r²SCAN run on Li2ZrWO6 in R3 finished: cell volume per atom = 10.7 Å^3/atom
r²SCAN run on Pb2YSbO6 in C2/c finished: cell volume per atom = 14.5 Å^3/atom [observed: volume = 14.33 Å³/atom (300 K, diffraction)]
r²SCAN run on NaMg2Al6VSi6O19(BO3)3(OH)3 in Cm finished: cell volume per atom = 9.9 Å^3/atom
optB86b-vdW run on RhIr2Te6 in C2/m finished: cell volume per atom = 24.2 Å^3/atom